First-principles data

With r²SCAN, we obtain for Ca<sub>3</sub>P<sub>4</sub> (Fdd2) a computed energy gap of 1.10 eV.
With PET-OMat-S (machine-learned potential), we obtain for PtCo<sub>3</sub>Fe<sub>2</sub> (Cmmm) (remark: without LO-TO splitting) a highest optical phonon frequency at Γ of 273 cm^-1.
With SevenNet-0 (machine-learned potential), we obtain for MgZnHf2O6 (R3) a formation energy per atom of -2.93 eV per atom.
Calculations on Ta<sub>2</sub>LuLaO<sub>8</sub> (P2) (at the lattice parameters of YLuTa<sub>2</sub>O<sub>8</sub>) with SCAN (remark: doubtful: the cell isn't fully relaxed) yield a computed energy gap of 4.49 eV.
With optB88-vdW, we obtain for Pb2STe (R-3m) (+1% biaxial strain in the (11-20) plane, other dimensions held) a computed energy gap of 0.72 eV.
Calculations on CaBe<sub>3</sub>O<sub>4</sub> (I-42m) with PET-OMat-S (machine-learned potential) yield a C44 of 51.23 GPa, a Poisson's ratio ν<sub>H</sub> in the Hill approximation of 0.366, an isotropic aggregate V<sub>P</sub> of 8.031 km s⁻¹, an aggregate shear-wave velocity V<sub>S</sub> of 3.688 km s⁻¹ and a Debye temperature from elastic wave velocities of 595.2 K.
With PBE, we obtain for ZrSnO4 (Cmmm) a hole conductivity effective mass (directional harmonic mean) of 1.792 m0.
Calculations on VAlTe<sub>4</sub> (P-6m2) with PBE+D3(BJ) yield an a-axis lattice constant of 3.646 Å, a unit-cell parameter c of 13.04 Å, a volumetric mass density of 6.507 g/cm3 and a mean nearest-neighbor separation of 2.740 Å.
With PBEsol, we obtain for CuAl2B6 (R-3m) an average volume per atom of 8.4 Å3/atom.
Calculations on InGaPSb (P3m1) with PBE (remark: without LO-TO splitting) yield a highest optical phonon frequency at Γ of 312 cm^-1.
In the lab, InN (P63mc) shows a volume of 15.39 Å³/atom (diffraction). With PBE, we obtain for InN an average volume per atom of 16.3 Å3/atom.
In the lab, AlNi (CsCl structure, Pm-3m) shows a band gap of 0 eV (metallic, no gap). With PW91, we obtain for AlNi (Pnma) a computed energy gap of 0.00 eV.